Li$_{8}$Eu$_{2}$Nd$_{5}$Si$_{10}$ [Cmmm, #65] was studied in PBE+U, where its unit cell dimension a equals 6.854 Å, its b-axis lattice constant equals 33.41 Å and its c-axis lattice parameter equals 4.423 Å.
KNa4CuSb2 [R-3m] was studied in DFT (PBEsol), where its E$_{form}$ equals -0.3 eV per atom.
monoclinic CoGe ((001) in-plane biaxial strain of -2.4%) was studied in DFT (PBEsol), where its V/N equals 12 Å³/atom.
Experimentally, Li2RhAl (F-43m) has a volume of 13.57 Å³/atom (diffraction). Within DFT (PBEsol), Li$_{2}$RhAl [F$\bar{4}$3m, #216] is found to have a V/N of 13 Å³/atom.
Within r2SCAN meta-GGA, Cu6Hg3As4S12 [R3] (+1.5% uniaxial strain along [0001]) is found to have a direction-averaged hole mass m$_{h}$ (harmonic mean) of 0.292 m0.
Measurements on MgTl (Pm-3m) find a volume of 23.88 Å³/atom (diffraction). B2 MgTl [Pm$\bar{3}$m, #221] was studied in DFT (PBE), where its V/N equals 25 Å³/atom.
Within DFT-LDA, a freestanding sheet of InI (uniaxially strained in-plane by +1%, normal to a shortest lattice vector, remaining dimensions unchanged) is found to have an E$_{vac}$ − E$_{CBM}$ of 3.1 eV.
RbAgCuBr$_{4}$ [P4/nmm, #129] was studied in DFT (PBE) (remark: doubtful: it includes the strain energy of another functional's geometry), where its total-energy difference E − E(ordered I$\bar{4}$m2) equals 25.24 meV/atom.
CoAgAl [P3m1, #156] was studied in WC, where its magnetic moment equals 0.3 μ_B/atom.
Experiment gives unstrained Rb (Im-3m) a band gap of 0 eV (a metal, no gap). body-centered cubic Rb (+2% axial strain in the [001] direction) was studied in WC, where its calculated bandgap energy equals 0.0 eV.
Experimentally, GeSSe (β) has a density of 3.6 g/cm³ (after shock compression). Within PBE+D3(BJ), GeSSe [P3m1, #156] is found to have a unit cell dimension a of 3.510 Å, a c-axis lattice parameter of 5.837 Å, a crystal density of 4.896 g/cm^3 and a mean nearest-neighbour (NN) spacing of 2.480 Å.
ordered Sc$_{0.5}$Al$_{0.5}$N [P3m1, #156] was studied in GW (G₀W₀@PBEsol), where its calculated bandgap energy equals 4.3 eV.
Ga$_{2}$AlAs$_{3}$ [P3m1, #156] ((0001) in-plane biaxial strain of +2.4%) was studied in PET-OMAD-S+D3(BJ) (machine-learned potential), where its E(ε) − E(0) equals 11.79 meV/atom and its direction-averaged in-plane stress σ$_{ip}$ (positive for tension) equals 3.420 GPa.
K2NiF4-type Ca2SiO4 [I4/mmm] was studied in DFT (PBE), where its ε$_{s}$ equals 17.
Within DFT (PBE), Ga$_{4}$Al$_{4}$N$_{5}$P$_{3}$ [Pm, #6] is found to have an E$_{form}$ of -0.5 eV per atom.
ordered TiGa$_{0.5}$Al$_{0.5}$ [P4/mmm, #123] (under biaxial strain of +2.25% in the (001) plane, other dimensions fixed) was studied in DFT (PBE), where its mean nearest-neighbour (NN) spacing equals 2.851 Å, its min. Ti–1NN distance equals 2.839 Å and its largest Ti–ligand distance in the first coordination shell equals 2.890 Å.
When PbSnO3 (Fd-3m) is measured, the volume is 15.39 Å³/atom (diffraction). Within rVV10, cubic perovskite PbSnO$_{3}$ is found to have a V/N of 14 Å³/atom.
Within PBE+D3(BJ), NbPtTe$_{4}$ [P2/m, #10] is found to have a D(E) averaged from about 0.2 eV below to about 0.2 eV above E$_{F}$ of 0.643 states/eV per atom.
Within DFT-LDA, VPt$_{2}$Se$_{4}$Te$_{2}$ [P$\bar{3}$m1, #164] (under 6 GPa) is found to have a D(E) averaged from about 0.2 eV below to about 0.2 eV above E$_{F}$ of 0.462 states/eV per atom, a near-E$_{F}$ spin polarization of 67.96 % and a maximum site-projected spin moment of 1.494 μB.
Within DFT (PBE), ordered GaP$_{0.4}$As$_{0.6}$ [R3m, #160] is found to have a V/N of 23 Å³/atom.
As measured, InAs (F-43m) has a shear modulus of 28 GPa and a Young's modulus of 76 GPa (polycrystal). Within DFT (PBEsol), rock-salt InAs [Fm-3m] is found to have a D(E) averaged from about 0.2 eV below to about 0.2 eV above E$_{F}$ of 0.558 states/eV per atom, a mean carrier speed at the Fermi energy of 8.481 10⁵ m/s, a VRH shear modulus G of 29.75 GPa, a Young's modulus (Voigt–Reuss–Hill average) of 78.55 GPa, a c$_{11}$ of 152.5 GPa and a c$_{12}$ of 32.88 GPa.
Within WC, δ-AuSn [P6$_{3}$/mmc, #194] ((11$\bar{2}$0) in-plane biaxial strain of -3%) is found to have a D(E) averaged from about 0.2 eV below to about 0.2 eV above E$_{F}$ of 0.343 states/eV per atom, an E(ε) − E(0) of 17.49 meV/atom and a direction-averaged in-plane stress σ$_{ip}$ (positive for tension) of -4.235 GPa.
Within WC, ordered Y$_{3}$Sc$_{0.5}$In$_{0.5}$N$_{4}$ [P2/m, #10] is found to have an electron effective mass of 0.23 m0.
ordered PbNb$_{0.5}$Ta$_{0.5}$O$_{3}$ [P4/mmm, #123] was studied in SevenNet-0 (machine-learned potential), where its V/N equals 14 Å³/atom.